First-principles data

WC predicts that rock salt ClNa (#225) has an average volume per atom of 22.4 Å^3/atom. Experiment gives it a volume of 22.19 Å³/atom (diffraction).

PET-OMAD-S (machine-learned potential) predicts that In$_3$P$_2$Sb (#119) has an average volume per atom of 28.2 Å^3/atom.

GGA-PBEsol gives Br$_2$CsF (#123) an average volume per atom of 32.4 Å^3/atom.

PBE+D3(BJ) gives orthorhombic SiS2 (Ibam) an average volume per atom of 23.6 Å^3/atom. Measurements on it find a volume of 24.65 Å³/atom (diffraction).

BLYP+D3(BJ) gives hexagonal Li$_3$Sb (#194) an average volume per atom of 17.2 Å^3/atom. Experimentally, it has a volume of 19.88 Å³/atom (diffraction).

LAK predicts that KSe$_3$Ta (#221) has an average volume per atom of 27.0 Å^3/atom.

PET-OMAD-S (machine-learned potential) predicts that AlN$_2$Ti (#122) has an average volume per atom of 11.2 Å^3/atom.

r2SCAN+rVV10 predicts that ordered MgS$_{0.5}$Te$_{0.5}$ (#115) has an average volume per atom of 27.4 Å^3/atom.

EAM (force field) gives AgAl$_2$Cu (#10) (remark: doubtful: it relaxed to a cell whose proportions differ from the given one's by over 8%) an average volume per atom of 15.6 Å^3/atom.

GGA-PBEsol gives Ru$_3$Zr (#221) an average volume per atom of 15.0 Å^3/atom.

PET-OMat-S (machine-learned potential) predicts that breithauptite (NiSb) (#194) has an average volume per atom of 17.5 Å^3/atom. Experiment gives it a volume of 17.22 Å³/atom (diffraction).

GGA-PBE predicts that rhombohedral GeTe (-1% isotropic strain within the (0001) plane) has an average volume per atom of 27.6 Å^3/atom. Experimentally, unstrained GeTe (Fm-3m) has a volume of 27.27 Å³/atom (diffraction).

PET-OMat-S+D3(BJ) (machine-learned potential) gives In2GaN3 (Immm) an average volume per atom of 11.7 Å^3/atom.

GGA-PBEsol gives CoPtCuAl3 (P4mm) an average volume per atom of 12.8 Å^3/atom.

PET-OMAD-S (machine-learned potential) predicts that AuLi$_3$ (#225) (uniaxial strain ∥ [001]: -3%) has an average volume per atom of 15.0 Å^3/atom. Measurements on unstrained AuLi3 (Fm-3m) find a volume of 15.64 Å³/atom (diffraction).

GGA-PBEsol predicts that D022 Al$_3$Ti (#139) (uniaxial strain ∥ [001]: -0.8%) has an average volume per atom of 15.5 Å^3/atom.

GGA-PBEsol predicts that Pd$_2$Ta (#71) has an average volume per atom of 15.3 Å^3/atom. When it is measured, the volume is 15.36 Å³/atom (diffraction).

r²SCAN predicts that zinc-blende AlP (F-43m) has an average volume per atom of 20.6 Å^3/atom.

GGA-PBEsol predicts that Nb$_3$W$_5$ (#155) has an average volume per atom of 16.6 Å^3/atom.

MACE-MPA-0 (machine-learned potential) predicts that O$_3$PbTi (#99) (at p = 4 GPa) has an average volume per atom of 12.7 Å^3/atom. Measurements on O3PbTi (P4mm) at ambient pressure find a volume of 12.68 Å³/atom (298 K, diffraction).

GGA-PBEsol gives Nowotny–Juza LiNZn an average volume per atom of 9.5 Å^3/atom. Experiment gives it a volume of 9.67 Å³/atom (diffraction).

GGA-PBEsol predicts that Ge$_4$Ti$_2$WZr (#119) has an average volume per atom of 17.4 Å^3/atom.

GGA-PBEsol gives shandite-type Ni$_3$Pb$_2$Se$_2$ (#166) an average volume per atom of 18.2 Å^3/atom. In the lab, Ni3Pb2Se2 (R-3m) shows a volume of 18.59 Å³/atom (diffraction).

DFT-LDA predicts that zinc blende SeZn (+3% isotropic strain within the (110) plane) has an average volume per atom of 23.1 Å^3/atom. In experiments on unstrained SeZn (F-43m), the volume is 22.76 Å³/atom (diffraction).

r²SCAN gives Ge3C (P-4m2) an average volume per atom of 17.0 Å^3/atom.

DFT-LDA gives half-Heusler YPdBi (F-43m) an average volume per atom of 23.6 Å^3/atom.

optB88-vdW predicts that ZrTi2N3 (I4/mmm) has an average volume per atom of 10.6 Å^3/atom.

r²SCAN gives K2Te (Fm-3m) an average volume per atom of 45.7 Å^3/atom. Experiment gives it a volume of 45.15 Å³/atom (diffraction).

GGA-PBEsol gives rock salt CsF (#225) an average volume per atom of 26.4 Å^3/atom. In the lab, it shows a volume of 27.11 Å³/atom (diffraction).

GGA-PBE gives diamond-cubic Ge an average volume per atom of 24.2 Å^3/atom. Measurements on it find a volume of 22.64 Å³/atom (298 K, diffraction).

PET-OMAD-S (machine-learned potential) gives AuGeSc (#216) an average volume per atom of 19.8 Å^3/atom. Experiment gives AuGeSc (P63mc) a volume of 18.34 Å³/atom (diffraction).

r²SCAN predicts that α-Sn (Fd-3m) (-2% uniaxial strain along [111]) has an average volume per atom of 35.0 Å^3/atom. As measured, unstrained Sn (Fd-3m) has a volume of 34.19 Å³/atom (diffraction).